DFT results

When MgMnZr2O6 (space group R3) is calculated with PBE+U, the largest spin moment on one atom is 4.610 μB.
We ran PBEsol on CaMgMnO4 (space group Fmm2) and found that its largest spin moment on one atom is 2.480 μB.
When Sr2MnFeO6 (space group Fm-3m) (at a pressure of 5 GPa) is calculated with PBE, the largest spin moment on one atom is 2.814 μB.
We ran PBE+U on EuPt5Sn (space group R-3) and found that its largest spin moment on one atom is 6.670 μB.
We ran revPBE on a sheet of CrI2 and found that its largest spin moment on one atom is 3.394 μB.
We ran LDA on FeCl2 (iron(II) chloride) (space group C2/m) (remark: not the ground state) and found that its largest spin moment on one atom is 3.431 μB. In experiments on FeCl2 (hexagonal, R-3m), the ordered moment is 4.4 μB (for Fe, neutron diffraction).
When MnBi2Se4 (space group C2/m) (-1.5% biaxial strain in (001), no Poisson relaxation) is calculated with PBE, the largest spin moment on one atom is 4.655 μB. When unstrained MnBi2Se4 (C2/m) is measured, the ordered moment is 3.45 μB (single crystal, for Mn, 4.2 K, single-crystal neutron diffraction).
When an isolated sheet of FeI2 (ferrous iodide) (strained +0.5% along both in-plane axes) is calculated with HSE06 (remark: not the ground state; doubtful: the run may have ended in a false, metastable or unconverged electronic or spin state), the largest spin moment on one atom is 3.584 μB.
When double perovskite Sr2NiTeO6 (space group C2/m) is calculated with PBEsol, the largest spin moment on one atom is 1.572 μB.
When MnS (manganese(II) sulfide) (space group Cmc21) is calculated with LDA, the largest spin moment on one atom is 3.596 μB. Experiment gives MnS (α, Fm-3m) an ordered moment of 5 μB (for Mn, 4.2 K).
We ran MS2 on MnVSb2Br2 (space group Pm) and found that its largest spin moment on one atom is 3.463 μB.
We ran PBE on Ruddlesden-Popper Sr3Fe2O6 (space group I4/mmm) and found that its largest spin moment on one atom is 3.485 μB.
When Lu2ScNi2 (space group P4/mbm) is calculated with PBE, the largest spin moment on one atom is 0.000 μB.
When Sr2CrAsO6 (space group Fm-3m) is calculated with r²SCAN, the largest spin moment on one atom is 2.780 μB.
When BaSrMn2O6 (space group P-6m2) (spins ferromagnetic) is calculated with PBEsol, the largest spin moment on one atom is 2.684 μB.
When an isolated sheet of VSe2 (vanadium diselenide) (using the NbSe2 cell parameters) is calculated with MS2, the largest spin moment on one atom is 1.050 μB.